DFT results

* MnPtSb$_{6}$ (space group No. 12): r2SCAN meta-GGA crystal elongation from the Wulff construction 1.01, flatness of the Wulff polyhedron 1.011, fractional area of the dominant set of symmetry-equivalent faces on the Wulff polyhedron 17 %, Wulff-averaged surface energy 0.59 J m⁻², E$_{form}$ (5 nm NP) -0.085 eV/atom, Wadell sphericity of the Wulff polyhedron 0.94
* Zr$_{3}$SiO$_{8}$ (space group No. 121), (001) face: r2SCAN+rVV10 surface formation energy 1.63 J m⁻²
* ZrPdGe (space group No. 62): r2SCAN meta-GGA magnetization M 0.00 Bohr magnetons per atom
* LiCa$_{7}$V$_{8}$O$_{16}$ (space group No. 12), (22$\bar{1}$) face: r2SCAN meta-GGA surface formation energy 1.51 J m⁻²
* calcite-type ScBO3 (space group R-3c): HSE06 hybrid DFT calculated E$_{g}$ 6.30 eV
* ZnBeO$_{2}$ (space group No. 33): a hybrid's calculation of manganese's light (HSE06 ΔSCF on r2SCAN+U's structure, scaled to measurement) photon energy of Mn(II) emission 2.214 eV
* Ca$_{24}$CuMg$_{7}$O$_{32}$ (space group No. 69): r2SCAN0 crystallographic density D$_{x}$ 3.53 g/cm³, energy above the lowest-energy combination of other phases 95 meV atom⁻¹
* LaAsO3 (space group P21/c): HSE06 hybrid DFT calculated E$_{g}$ 4.79 eV
* Mo$_{2}$Ga$_{2}$C (space group No. 164): r2SCAN meta-GGA crystallographic density D$_{x}$ 8.00 g/cm³, cohesive energy per atom 4.89 eV/atom, DOS(E$_{F}$) 0.74 per eV per atom
* Cu5Al3 (space group Cmmm), (110) surface: r2SCAN meta-GGA workfunction 4.63 eV
* Mg$_{2}$Cd$_{3}$TeS$_{4}$ (space group No. 119): r2SCAN meta-GGA electronic dielectric permittivity ε$_{el}$ (r2SCAN meta-GGA) 5.18
* Ba3In2O6 (space group I4/mmm): HSE06 hybrid DFT formation enthalpy -2.20 eV/atom